We ran PET-MAD-S 1.6+D3(BJ) (machine-learned potential) on SnSi4Ge5 (space group I-4) and found that its elastic constant C44 is 53.36 GPa, its Poisson's ratio (Hill average) is 0.258 and its Vickers hardness (empirical estimate) is 6.440 GPa.
We ran DFT-PBE on cubic Rb2SnI6 and found that its formation energy is -1.1 eV/atom.
When a 2D form of ordered InTe0.5Se0.5 (space group R3m, No. 160) (1-layer) is calculated with PBEsol+D3(BJ) (remark: doubtful), the electron affinity is 3.7 eV.
We ran LDA (VWN) on the (100) surface of Ti-Mo compound TiMo (space group Cmmm, No. 65) (9.5 Å slab) and found that its density of states within about 0.2 eV of the Fermi level is 1.344 states/eV per atom.
When the (11-20) surface of tantalum tungsten carbide (TaWC) (space group P3m1, No. 156) (7.7 Å slab) is calculated with DFT-PBEsol, the density of states within about 0.2 eV of the Fermi level is 0.718 states/eV per atom.
We ran HSE06@PBE on the (11-20) surface of GaAlN2 (space group P3m1) (4.7 Å film) and found that its ionization energy is 6.3 eV.
We ran vdW-DF on the (100) surface of Co-Ni compound CoNi6 (space group C2/m, No. 12) (5.0 Å slab) and found that its density of states within about 0.2 eV of the Fermi level is 1.472 states/eV per atom, its spin polarisation near the Fermi level is -77.13 % and its largest spin moment on one atom is 1.666 μB.
We ran WC on a neutral missing Si atom (V_Si) (site 7 of 7) in ordered Sn0.125Si0.875C (space group Pm, No. 6) (32-atom supercell, elemental reference states) (remark: doubtful: it includes the strain energy of another functional's geometry) and found that its formation energy is 7.3 eV.
We ran PBEsol+D3(BJ) on the (11-20) surface of AgBiPI (space group R3m) (4.1 Å film) and found that its electron affinity is 3.8 eV.
When the (11-20) surface of NiCu (space group P-6m2) (7.4 Å film) is calculated with DFT-PBEsol, the surface energy is 2.3 J/m2.
We ran DFT-PBE on the (001) surface of platinum sulfide (PtS2) (space group Pa-3, No. 205) (8.7 Å slab) (remark: doubtful: the cells may differ in a second way, such as a distortion that only some of them made, so their differences needn't come from the stated change) and found that its electron affinity is 5.0 eV.
We ran AM05 on B2 CoAl (remark: doubtful) and found that its density of states within about 0.4 eV of the Fermi level is 0.473 states/eV per atom.
We ran DFT-HSE06 on the (11-20) surface of TiO2 (space group P6222) (9.5 Å film) and found that its ionization energy is 8.3 eV. Experimentally, TiO2 (anatase, I41/amd) has an ionisation energy of 7.3 eV (valence band maximum relative to vacuum).
We ran DFT-PBEsol on GeC2O6 (space group C222, No. 21) and found that its highest zone-centre vibration of the computed cell is 1190 cm⁻¹ and its hole mass (harmonic mean over directions) is 1.990 m_e.
When hawleyite (CdS) is calculated with DFT (LDA) (remark: doubtful: it includes the strain energy of another functional's geometry), the formation energy is -0.7 eV/atom. Experiment gives it a formation enthalpy of -147.6 kJ/mol (powder, 298 K, oxide melt drop solution calorimetry).
We ran DFT-PBE on a sheet of Sn3S2Se3Te and found that its ionization energy is 5.4 eV.